DFT results

At the PET-OMAD-S (machine-learned potential) level, ordered SrTe$_{0.75}$Se$_{0.25}$ (space group Pm$\bar{3}$m, #221) shows a bulk modulus of 39 GPa. In the lab, bulk PdSe2 (Pbca) shows a band gap of 0.4 eV (powder, resistivity). According to optB86b-vdW, a (010)-oriented cubic palladium diselenide surface (6.3 Å film) has a computed band gap of 0.00 eV. At the PET-OMat-S (machine-learned potential) level, Mg8Si3Ge (space group Pm-3m) shows a volume of 21.6 Å³ per atom. At the GGA-PBE level, B$_3$N$_2$As (space group C2/m, #12) shows a lattice constant a of 12.81 Å, a lattice constant b of 2.585 Å, a lattice constant c of 8.756 Å, a density of 3.665 g/cm³, a mean distance to the nearest neighbour of 1.576 Å and a β of the conventional cell of 122.2 °. At the r²SCAN level, ordered Sn$_{0.25}$Si$_{0.75}$ (space group P2$_1$/m, #11) shows a density of states within about 0.4 eV of the Fermi level of 0.142 states/eV per atom. According to GGA-PBEsol, a (110) slab of lithium iodide (LiI) (space group Fm$\bar{3}$m, #225) (8.5 Å film) has a surface energy of 0.22 J/m². According to r²SCAN, the (100) surface of GeTiO4 (space group P-421m) (9.1 Å film) has an ionization potential of 8.26 eV. According to GGA-PBE, a substitutional silicon impurity at the boron site (Si$_{B}$) in a sheet of boron phosphide (BP) (1 in 16) has a largest spin moment on one atom of 0.140 μB. According to GGA-PBE, a substitutional zinc impurity at the thallium site (Zn$_{Tl}$) in MgTlH$_3$ (space group Pm$\bar{3}$m, #221) (1 in 8) has a lattice constant a of 4.010 Å and a mean distance from the doped site to its 12 nearest neighbours of 2.796 Å. At the PET-MAD-S 1.6 (machine-learned potential) level, a substitutional lanthanum impurity at the strontium site (La$_{Sr}$) in Sr$_2$TiNbO$_6$ (space group I4/m, #87) (1 in 6) shows a substitution energy of -0.12 eV. At the HSEsol level, ordered KAl$_{0.5}$In$_{0.5}$Te$_2$ (space group I$\bar{4}$2m, #121) shows a computed band gap of 1.97 eV. Measurements on Ti3Sn (Cmcm) find a = 5.87, b = 10.37, c = 4.76 Å (93 K, powder X-ray diffraction, on the paper's own axes). Measurements on Ti3Sn (P63/mmc) find a density of 6 g/cm³. According to GGA-PBE, orthorhombic Ti$_3$Sn has a lattice constant a of 5.774 Å, a lattice constant b of 10.51 Å, a lattice constant c of 4.749 Å, a density of 6.048 g/cm³, a mean distance to the nearest neighbour of 2.836 Å and a shortest distance between two atoms of 2.787 Å. At the GGA-PBEsol level, a neutral ruthenium-site vacancy (V$_{Ru}$) in ordered RuGa$_{0.5}$Al$_{0.5}$ (space group P4/mmm, #123) (32-atom cell) shows a density of states within about 0.4 eV of the Fermi level of 0.733 states/eV per atom. According to GGA-PBEsol, a neutral Si vacancy in Sn3SiC4 (space group P-43m) (32-atom cell, from the pure elements) has a formation energy of 8.35 eV. At the DFT-LDA level, a (0001)-oriented Mn$_3$Sn surface (space group P6$_3$/mmc, #194) (8.6 Å film) shows a density of states within about 0.2 eV of the Fermi level of 1.386 states/eV per atom, a spin polarisation near the Fermi level of -1.57 % and a largest spin moment on one atom of 2.609 μB. At the GGA-PBE level, the (100) surface of AuCu2Sn (space group Ama2) (8.9 Å film) shows a surface energy of 0.73 J/m². At the WC level, a neutral yttrium self-interstitial (Y$_{i}$) in Ge$_2$Y$_2$Te$_5$ (space group P$\bar{3}$m1, #164) (36-atom cell) (remark: doubtful) shows a net spin moment of the cell of 0.000 μB and a largest spin moment on one atom of 0.000 μB. According to r²SCAN+SOC, Mo substituting for Ta in Be2Ta (space group Fd-3m) (1 in 8) has a density of states within about 0.4 eV of the Fermi level of 0.534 states/eV per atom. At the GGA-PBEsol level, the (11-20) surface of PbSnSeTe (space group R3m) (4.4 Å film) shows a computed band gap of 1.06 eV. According to PBE+D3(BJ), a neutral bismuth-on-antimony antisite defect (Bi$_{Sb}$) (site 1 of 3) in BiSb$_3$Te$_6$ (space group Cm, #8) (30-atom cell, from the pure elements) has a formation energy of -0.25 eV. At the GGA-PBE level, a neutral aluminum-on-ruthenium antisite defect (Al$_{Ru}$) in RuCu$_2$Al$_6$ (space group P$\bar{3}$m1, #164) (36-atom cell, from the pure elements) (remark: doubtful: it includes the strain energy of another functional's geometry) shows a formation energy of 1.27 eV. At the HSEsol level, a substitutional cobalt impurity at the aluminum site (Co$_{Al}$) (6-fold site) in Al$_4$GeO$_8$ (space group C2/m, #12) (1 in 8) shows a computed widest gap near the Fermi level of 4.378 eV and a computed gap between filled and empty levels of 4.378 eV. According to SevenNet-l3i5+D3(BJ) (machine-learned potential), BiSb$_3$Se$_4$Te$_2$ (space group Pm, #6) (remark: without LO-TO splitting) has a highest zone-center phonon frequency of 186 cm⁻¹. When bulk ZnS (2H, P63mc) is measured, the band gap is 3.89 eV. At the GGA-PBEsol level, a (11$\bar{2}$0)-oriented hexagonal zinc sulfide surface (5.7 Å film) shows a computed band gap of 2.79 eV.